DFT results

rVV10 run on lutetium monosilicide (LuSi) in Cmcm, #63 finished: volume = 20.1 Å³ per atom
AFQMC run on rock-salt strontium telluride in Fm-3m, #225, after r2SCAN+rVV10 structural relaxation (remark: in a supercell of 8 atoms, carried to the infinite crystal by the RPA) finished: volume = 37.0 Å³ per atom
optB88-vdW run on osmium diselenide (OsSe2) in Pa-3, #205 finished: volume = 18.3 Å³ per atom [experiment: volume 17.52 Å³/atom (diffraction)]
optB86b-vdW run on ScNi2 in Fd-3m finished: volume = 13.4 Å³ per atom [experiment: volume 13.72 Å³/atom (diffraction)]
PET-MAD (a learned potential that was trained on r2SCAN), at its own relaxed structure and not DFT's run on lithium nitride (Li3N) in P6/mmm, #191 finished: volume = 10.9 Å³ per atom [experiment: volume 11.36 Å³/atom (diffraction)]
DFT (PBEsol) run on Heusler Ni2HfAl finished: volume = 13.6 Å³ per atom
RPBE run on filled skutterudite LaFe4Sb12 finished: volume = 23.4 Å³ per atom
r2SCAN meta-GGA run on CaZnOS in P63mc finished: volume = 17.2 Å³ per atom
r2SCAN+D3 run on mercuric sulfate (HgSO4) in Pmn2_1, #31 finished: volume = 12.7 Å³ per atom [experiment: volume 12.59 Å³/atom (diffraction)]
r2SCAN+D3 run on La3CuGeSe7 in P6_3, #173 finished: volume = 25.4 Å³ per atom [experiment: volume 25.46 Å³/atom (diffraction)]
HSEsol run on filled skutterudite CeFe4P12 in Im-3, #204 finished: volume = 13.2 Å³ per atom
r2SCAN meta-GGA run on defect chalcopyrite HgGa2Se4 in I-4 finished: volume = 26.1 Å³ per atom
AM05 run on K4Ge(P2S6)2 in C2/c, #15 finished: volume = 28.5 Å³ per atom [experiment: volume 25.91 Å³/atom (293 K, diffraction)]
optB86b-vdW run on iron oxychloride (FeOCl) in Pmmn, #59 finished: volume = 16.0 Å³ per atom [experiment: volume 16.47 Å³/atom (diffraction)]
HSEsol run on Bi2MoO6 in P21/c finished: volume = 14.8 Å³ per atom [experiment: Bi2MoO6 (Pca21): volume 13.59 Å³/atom (diffraction)]
PET-OMat (a learned potential that was trained on PBE), at its own relaxed structure and not DFT's run on KF in Fm-3m finished: volume = 19.9 Å³ per atom [experiment: volume 19.11 Å³/atom (diffraction)]